{"compound": "Ca5PdCu4", "space_group": "P4/mmm", "system": "constrained to the Ca5PdAg4 lattice", "method": "OFR2", "electronic density of states near the Fermi level (within about 0.2 eV) [states/eV per atom]": 0.612}
{"compound": "Ti2CoVSi2", "space_group": "R3m", "method": "PBEsol+SOC", "electronic density of states near the Fermi level (within about 0.2 eV) [states/eV per atom]": 0.570, "highest spin magnetic moment among all atomic sites [μ_B]": 1.203, "maximum absolute m_orb over all atomic sites [μ_B]": 0.010}
{"compound": "Ti2NbAl5", "space_group": "I4/mmm", "method": "DFT-r2SCAN", "electronic density of states near the Fermi level (within about 0.2 eV) [states/eV per atom]": 0.570}
{"compound": "uranium nitride chloride (UNCl)", "space_group": "P4/nmm", "system": "uniaxial [001] strain of +3%, laterally clamped", "method": "DFT-PBEsol", "remark": "doubtful", "electronic density of states near the Fermi level (within about 0.2 eV) [states/eV per atom]": 1.724, "spin polarisation near the Fermi level [%]": 99.45}
{"compound": "VCu3", "space_group": "Fm-3m", "method": "MS2", "electronic density of states near the Fermi level (within about 0.2 eV) [states/eV per atom]": 0.547, "average vF [10⁵ m/s]": 3.076}
{"compound": "TiCo2IrSi5", "space_group": "P3m1", "system": "ε_biax = +1% in the (0001) plane", "method": "DFT (LDA)", "electronic density of states near the Fermi level (within about 0.2 eV) [states/eV per atom]": 0.542}
{"compound": "Ba2IrPtIn4", "space_group": "Amm2", "system": "uniaxially strained by -1% along [010]", "method": "DFT-PBEsol", "remark": "doubtful", "electronic density of states near the Fermi level (within about 0.2 eV) [states/eV per atom]": 0.398}
{"compound": "SrCa6", "space_group": "R-3", "method": "DFT-PBEsol", "electronic density of states near the Fermi level (within about 0.2 eV) [states/eV per atom]": 1.575}
{"compound": "Fe3Ge", "space_group": "Pm-3m", "system": "-1% uniaxial strain along [001]", "observed": "unstrained Fe3Ge (Pm-3m): ordered moment = 2.2 μB (for Fe, by magnetisation measurements)", "method": "WC", "electronic density of states near the Fermi level (within about 0.2 eV) [states/eV per atom]": 0.772, "average vF [10⁵ m/s]": 2.327, "spin polarisation near the Fermi level [%]": -60.81, "highest spin magnetic moment among all atomic sites [μ_B]": 2.145}
{"compound": "SnGe2S4Te2", "space_group": "Cm", "method": "DFT-r2SCAN", "electronic density of states near the Fermi level (within about 0.2 eV) [states/eV per atom]": 0.180}
{"compound": "NbMoRuCo3", "space_group": "R3m", "method": "MGGAC", "electronic density of states near the Fermi level (within about 0.2 eV) [states/eV per atom]": 0.891, "spin polarisation near the Fermi level [%]": -16.25, "highest spin magnetic moment among all atomic sites [μ_B]": 1.757}
{"compound": "A15 Nb3Ir", "system": "ε_biax = +1.2% in the (111) plane", "method": "DFT (LDA)", "electronic density of states near the Fermi level (within about 0.2 eV) [states/eV per atom]": 0.700}
{"compound": "MgCrRh2", "space_group": "P4/mmm", "method": "AM05", "electronic density of states near the Fermi level (within about 0.2 eV) [states/eV per atom]": 0.891, "average vF [10⁵ m/s]": 2.143, "spin polarisation near the Fermi level [%]": 73.44, "highest spin magnetic moment among all atomic sites [μ_B]": 1.898}
{"compound": "TiPtGe", "space_group": "P21/m", "method": "DFT-r2SCAN", "electronic density of states near the Fermi level (within about 0.2 eV) [states/eV per atom]": 0.652, "G_Hill [GPa]": 52.74, "aggregate Young's modulus Y (VRH) [GPa]": 142.6, "ν (Hill average)": 0.351, "aggregate compressional wave velocity VP [km s⁻¹]": 4.527, "shear sound speed (polycrystalline) [km s⁻¹]": 2.167}
{"compound": "LiHf2Cl6", "space_group": "P-31m", "system": "at 0.5 GPa", "method": "DFT-HSE06", "electronic density of states near the Fermi level (within about 0.2 eV) [states/eV per atom]": 0.557}
{"compound": "Sc2Nb2Fe2SiGe3", "space_group": "Cm", "system": "+1.5% biaxial strain in the (100) plane, other dimensions held", "method": "r2SCAN+SOC", "electronic density of states near the Fermi level (within about 0.2 eV) [states/eV per atom]": 0.654}
{"compound": "tetragonal TiIr", "method": "HSEsol", "electronic density of states near the Fermi level (within about 0.2 eV) [states/eV per atom]": 0.590, "average vF [10⁵ m/s]": 5.813}
{"compound": "Fe2PtAl3", "space_group": "P4/mmm", "system": "uniaxially strained by +2% along [100]", "method": "DFT-r2SCAN", "electronic density of states near the Fermi level (within about 0.2 eV) [states/eV per atom]": 0.536, "spin polarisation near the Fermi level [%]": -50.68, "highest spin magnetic moment among all atomic sites [μ_B]": 0.333}
{"compound": "HfNb3Si2Ge2", "space_group": "Pm", "method": "DFT-PBEsol", "electronic density of states near the Fermi level (within about 0.2 eV) [states/eV per atom]": 0.563}
{"compound": "TaTi2SiC4", "space_group": "P3m1", "system": "ε_biax = -1.5% in the (10-10) plane", "method": "DFT-PBEsol", "electronic density of states near the Fermi level (within about 0.2 eV) [states/eV per atom]": 0.279, "ΔE vs. the undeformed cell [meV per atom]": 5.476, "average in-plane stress (tensile positive) [GPa]": -4.728}
{"compound": "PbHgZnTe3", "space_group": "I4mm", "method": "SCAN", "electronic density of states near the Fermi level (within about 0.2 eV) [states/eV per atom]": 0.496}
{"compound": "LaScOTe2", "space_group": "P4/nmm", "method": "DFT-PBEsol", "electronic density of states near the Fermi level (within about 0.2 eV) [states/eV per atom]": 0.270}
{"compound": "Ta3Al", "space_group": "P4/mmm", "system": "constrained to the V3Al lattice", "method": "DFT-r2SCAN", "electronic density of states near the Fermi level (within about 0.2 eV) [states/eV per atom]": 0.447, "average vF [10⁵ m/s]": 5.338, "G_Hill [GPa]": 132.6, "aggregate Young's modulus Y (VRH) [GPa]": 359.1, "elastic constant C11 [GPa]": 557.2, "elastic constant C12 [GPa]": 372.3}
{"compound": "Mo4Ir2PtAg", "space_group": "Pmm2", "system": "+2.25% biaxial (001) strain at constant perpendicular cell length", "method": "r2SCAN-L", "electronic density of states near the Fermi level (within about 0.2 eV) [states/eV per atom]": 0.621}